{"formula": "fcc Ir", "sg": "Fm-3m", "experiment": "volume = 14.15 Å³/atom (diffraction)", "xc": "DFT-PBE", "volume [Å³/atom]": 14.5}